First-principles data

SrMg2N2 (11-20) [P-3m1], 7.3 Å film by DFT-PBEsol → conduction band minimum below the vacuum level 2.21 eV
tungstenite (WS2) [P63/mmc], isolated sheet, 2 layers by DFT (LDA) → conduction band minimum below the vacuum level 4.20 eV [experiment: WS2 (R3m): electron affinity = 3.62 eV (film, 1 layer, inverse photoemission with UPS)]
Sn2BiNbO6 [R3], isolated sheet, 2 layers by HSE06@PBE (remark: doubtful) → conduction band minimum below the vacuum level 2.63 eV
CsScF4 (100) [I-4m2], 8.1 Å film by DFT-PBEsol → conduction band minimum below the vacuum level 1.69 eV
zinc-blende AlAs (110) [F-43m], 6.1 Å film by DFT-PBE → conduction band minimum below the vacuum level 5.02 eV [experiment: AlAs (F-43m): electron affinity = 3.5 eV (approximate value)]
cinnabar-type CdTe (10-10), 13.3 Å film by DFT-PBE → conduction band minimum below the vacuum level 3.52 eV [experiment: CdTe (zinc blende, F-43m): electron affinity = 4.28 eV (300 K)]
ordered GaTe0.25Se0.75, isolated sheet by PBE+D3(BJ) (remark: doubtful) → conduction band minimum below the vacuum level 3.88 eV
Ta2O5 (010) [Cmmm], 6.5 Å film by BLYP → conduction band minimum below the vacuum level 3.28 eV [experiment: Ta2O5 (phase not stated): electron affinity = 3.3 eV]
Ga3As2Sb (100) [I-4m2], 6.3 Å film by DFT-PBE → conduction band minimum below the vacuum level 4.59 eV
Janus SnSSe [P3m1], isolated sheet, 2 layers by HSE06@PBE (remark: doubtful) → conduction band minimum below the vacuum level 5.37 eV
cubic Na3Bi (110), 5.4 Å film by DFT-PBE → conduction band minimum below the vacuum level 3.05 eV
InAl2P3 (100) [Imm2], 5.9 Å film by DFT-r2SCAN → conduction band minimum below the vacuum level 4.83 eV
WMoS2Se2 [Pm], sheet, 1 layer by optB88-vdW → conduction band minimum below the vacuum level 4.05 eV
HfO2, film, in (100) orientation,, about 8 Å thick, with S for the outermost O by DFT-r2SCAN → conduction band minimum below the vacuum level 4.97 eV
SrCa2F6 [I4/mmm], (100) surface, 5.9 Å film by HSE06@PBE → conduction band minimum below the vacuum level 0.91 eV
rhombohedral GeSe (11-20) [R3m], 9.8 Å film by HSE06@PBE → conduction band minimum below the vacuum level 4.02 eV [experiment: GeSe (Pnma): electron affinity = 4.27 eV (ionisation energy less the band gap)]
wurtzite AlP (10-10), 16.8 Å film by DFT-PBE → conduction band minimum below the vacuum level 3.85 eV
GaAlS3 (010) [Cm], 7.2 Å film by DFT-PBEsol → conduction band minimum below the vacuum level 4.15 eV
perovskite BaZrS3 [Pnma], (100) surface, 14.2 Å film by DFT-r2SCAN → conduction band minimum below the vacuum level 4.61 eV
ScInO3 (0001) [R-3], 9.5 Å film by r2SCAN+rVV10 → conduction band minimum below the vacuum level 3.11 eV
ordered Cs0.5Rb0.5I (11-20) [R-3m], 8.1 Å film by HSE06@PBE → conduction band minimum below the vacuum level 1.62 eV
GeSb2Te4 [R3m], isolated sheet, 1 layer by rev-vdW-DF2 (remark: doubtful) → conduction band minimum below the vacuum level 4.38 eV
ordered Ga0.6Al0.4P0.4As0.6 (100) [Imm2], 8.0 Å film by DFT (LDA) (remark: doubtful: the k-points may have missed a band edge, or a crossing of bands) → conduction band minimum below the vacuum level 4.20 eV
cotunnite-type CaH2 (010), 8.9 Å film by DFT-r2SCAN → conduction band minimum below the vacuum level 0.93 eV
Sb2STe2 [R3m], isolated sheet, 1 layer by HSE06@PBE (remark: doubtful) → conduction band minimum below the vacuum level 4.60 eV
CoTiO3 (0001) [R-3], 9.3 Å film by DFT-r2SCAN → conduction band minimum below the vacuum level 3.46 eV
LiBiI4 (110) [Imma], 6.3 Å film by DFT-HSE06 → conduction band minimum below the vacuum level 3.90 eV
rutile-type SiO2 (001), 6.7 Å film by HSE06@PBE → conduction band minimum below the vacuum level 3.98 eV [experiment: SiO2 (amorphous): electron affinity = 0.9 eV (298 K)]
HfTiO4 [C2/m], (001) surface, 13.0 Å film by DFT-PBE → conduction band minimum below the vacuum level 5.34 eV
zircon-type LuVO4 (110), 7.4 Å film by DFT-PBEsol → conduction band minimum below the vacuum level 5.02 eV
HfSn2S5Se, isolated sheet by DFT-r2SCAN → conduction band minimum below the vacuum level 5.48 eV
ordered Si0.5Ge0.5 (010) [Pmm2], 5.9 Å film, hydrogen-capped by rVV10 → conduction band minimum below the vacuum level 3.31 eV